First-principles data

DFT-PBEsol predicts that CaGe (calcium germanide) (Cmcm, No. 63) has a lowest optical phonon at the zone centre (negative if imaginary) of 91.26 cm⁻¹.
DFT-HSE06 gives Ca8Cu3Ag intermetallic (P422, No. 89) (remark: doubtful) a density of states within about 0.4 eV of the Fermi level of 0.632 states/eV per atom.
rVV10 gives IrSnSe4 (C2/m) a volume of 24.4 Å³/atom.
DFT-HSE06 predicts that LuCaPO (R-3m) has a calculated smallest direct gap of 2.759 eV.
DFT-HSE06 predicts that Ti3C2N (I4/mmm) (on the lattice of Zr3C2N) has a calculated band gap of 0.00 eV.
DFT-r2SCAN gives In3Al2P2Sb3 (R3m) (on the lattice of In3Ga2P2Sb3) (remark: doubtful: the gap is so narrow that the bands may be crossed or inverted) a calculated smallest direct gap of 0.087 eV.
SevenNet-l3i5 (machine-learned potential) predicts that K1 O5 P1 Zr1 (C2/c, No. 15) has a volume of 14.3 Å³/atom.
DFT (LDA) predicts that LiScAlBiO6 (R3) (remark: doubtful: it includes the strain energy of another functional's geometry) has an energy of formation of -2.56 eV/atom.
PET-OMat-S (machine-learned potential) gives SrMg2N2 (P-3m1) (+1.5% uniaxial strain along [1-100]) a volume of 14.8 Å³/atom.
DFT-r2SCAN predicts that C3 Ir2 N1 Pt2 Sr4 (Fmmm, No. 69) has an energy of formation of -0.45 eV/atom.
GFN1-xTB (tight binding) gives Ga3Al4P7 (gallium aluminum phosphide) (I-4m2, No. 119) a volume of 21.8 Å³/atom.
mBJ gives InGaBAlP4 (Pm) (-1.2% uniaxial strain along [001]) a calculated band gap of 1.22 eV.
PET-OMat-S (machine-learned potential) predicts that Mg2 S3 Te1 Zn2 (Amm2, No. 38) (at 4 GPa) has a lowest optical phonon at the zone centre (negative if imaginary) of 38.12 cm⁻¹.
DFT-PBEsol predicts that MgHfAsP (P2/m) has a longitudinal speed of sound in a polycrystal of 4.820 km/s, a transverse speed of sound in a polycrystal of 2.709 km/s and an elastic Debye temperature of 335.4 K.
DFT-r2SCAN gives Ti2CuPd5 intermetallic (I4/mmm, No. 139) (-3.6% biaxial strain in the (001) plane, other dimensions held) a spin polarisation near the Fermi level of 77.74 %, an energy relative to the unstrained cell of 53.32 meV/atom and a mean in-plane stress, positive in tension of -18.08 GPa.
r2SCAN-L gives CsCl-type RuAl a volume of 13.4 Å³/atom. Measurements on RuAl (Pm-3m) find a volume of 13.39 Å³/atom (diffraction).